Calculated properties

Within PBEsol, Ir2Co3 (space group I4/mmm, #139) is found to have a formation energy of 0.07 eV/atom.

MgHg3Se2Te2 (space group Cmm2, #35) (in the MgCd3Se2Te2 lattice) was studied in r2SCAN (remark: doubtful), where its extinction coefficient at 589 nm equals 1.078.

Within M08-SO, C20H10N4O2 (space group P-1, #2) (under an applied pressure of 3 GPa) is found to have a calculated smallest direct gap of 4.033 eV.

Ru3Ir2PdNi6 (space group Pmm2, #25) was studied in PET-OMat-S (machine-learned potential), where its lowest optical phonon at the zone centre (negative if imaginary) equals 82.00 cm⁻¹.

Within PET-OMat-S (machine-learned potential), In4Al3NAs6 (space group R3m) is found to have a formation energy of -0.21 eV/atom.

Within r2SCAN, hexagonal strontium nickelate (space group P6_3/mmc, #194) (under an applied pressure of 9 GPa) is found to have an onset of strong absorption (10 per μm) of 2.140 eV and a refractive index at 193 nm of 1.466.

V5MnFe4 (space group P4/mmm, #123) was studied in r2SCAN (remark: doubtful), where its volume equals 13.0 Å³/atom.

Within HSEsol, MnNi3Pt (space group I4mm) (on the lattice of MnNi3Co) is found to have a density of states within about 0.2 eV of the Fermi level of 0.227 states/eV per atom, a spin polarisation near the Fermi level of -12.35 % and a largest spin moment on one atom of 3.780 μB.

Within B3PW91, Ti3Pt2NiSi3 (space group P3m1, #156) is found to have a calculated band gap of 1.80 eV.

Within rVV10, C4H10N2O4 (space group P2_12_12_1, #19) (under an applied pressure of 4 GPa) (remark: without LO-TO splitting) is found to have a highest zone-center phonon frequency of 3425 cm-1.

Within HSE06, Ca2LaPt2PdSn3 (space group Amm2, #38) is found to have a volume of 22.7 Å³/atom.

Within GW (G0W0 from HSE06), InGaN2 (space group R-3m, #166) is found to have a calculated band gap of 1.64 eV. As measured, In0.5Ga0.5N (alloy, wurtzite, P63mc) has a band gap of 1.75 eV (film, 295 K, optical absorption).

Mg3MoN4 (space group Pmn2_1, #31) (+1.5% biaxial strain parallel to (010), zero out-of-plane strain) was studied in MS-B86bl (remark: doubtful), where its mean electron effective mass equals 2.52 m_e.

Ta4RhSn (space group I422, #97) was studied in HSE06 (remark: without LO-TO splitting), where its highest zone-center phonon frequency equals 295 cm-1.

Within PET-OMat-S (machine-learned potential), Cu3Sn4 (space group P-3m1, #164) is found to have a formation energy of 0.05 eV/atom.

ScSi2 (space group Cmcm) was studied in r²SCAN-L, where its formation energy equals -0.45 eV/atom.

Within PBEsol+SOC, Sc2CrNi9 (space group P4/mmm) (+1% uniaxial strain along [001]) is found to have a density of states within about 0.4 eV of the Fermi level of 0.858 states/eV per atom, a largest spin moment on one atom of 1.162 μB and a largest orbital moment on one atom, in size of 0.012 μB.

Within HSE06, CdPb3Se2Te2 (space group R3m, #160) is found to have a density of 7.916 g/cm³, a mean distance to the nearest neighbour of 3.059 Å, a lattice constant a of 4.402 Å, a lattice constant c of 43.01 Å and a mean distance from the Cd site to its 6 nearest neighbours of 2.990 Å.

Within HSE06, Mg4Pt3Hg (space group P4/mmm) is found to have a calculated band gap of 0.00 eV.

SrMnAs (space group P4/nmm, #129) (under an applied pressure of 4.5 GPa) was studied in r2SCAN (remark: doubtful: the cell isn't fully relaxed), where its net magnetic moment equals 0.96 μB/atom.

Fe8Rh3Pt2Ni3 (space group Amm2) was studied in MACE-MPA-0 (machine-learned potential), where its formation energy equals -0.07 eV/atom.

Ir7Zn (space group Fm-3m, #225) was studied in WC (remark: doubtful), where its density of states within about 0.2 eV of the Fermi level equals 0.757 states/eV per atom.

Within r²SCAN+D3(BJ), Hf3SSeTe4 (space group P3m1) (+0.8% biaxial strain in the (0001) plane) is found to have a density of states within about 0.2 eV of the Fermi level of 0.128 states/eV per atom, an energy relative to the unstrained cell of 1.209 meV/atom and a mean in-plane stress, positive in tension of 0.933 GPa.

Within HSE06+D3(BJ), In3Te4 (space group R-3m) is found to have a calculated band gap of 0.00 eV.

Within HISS+SOC, TaNbW2Co8 (space group P3m1, #156) is found to have a density of states within about 0.4 eV of the Fermi level of 0.628 states/eV per atom.

CdSbI (space group P2_1/m, #11) was studied in LDA, where its lowest optical phonon at the zone centre (negative if imaginary) equals 15.19 cm⁻¹.

Within HSE06, spinel CuRh2S4 (space group Fd-3m) (remark: doubtful: the average over energy may be far from the value at the Fermi level itself, and can even change the other way) is found to have a density of states within about 0.4 eV of the Fermi level of 0.395 states/eV per atom.

TlPbI2Br (space group Pmmm) (at 1 GPa) was studied in r2SCAN, where its volume equals 40.9 Å³/atom.

Ca6W2N6O (space group R-3, #148) (under an applied pressure of 9 GPa) was studied in PBEsol, where its mean electron effective mass equals 1.20 m_e.

C7H7ClN2O (space group P-1, #2) was studied in rVV10 (remark: without LO-TO splitting), where its highest zone-center phonon frequency equals 3168 cm-1.

Within PBEsol, VPtSe2Te2 (space group P-6m2, #187) is found to have a density of states within about 0.2 eV of the Fermi level of 0.656 states/eV per atom, a spin polarisation near the Fermi level of -23.51 % and a largest spin moment on one atom of 0.866 μB.

Within HSE06, Ta2Ru (space group C2/m, #12) (+2.4% strain along the [100] axis, no transverse cell relaxation) is found to have a calculated band gap of 0.00 eV.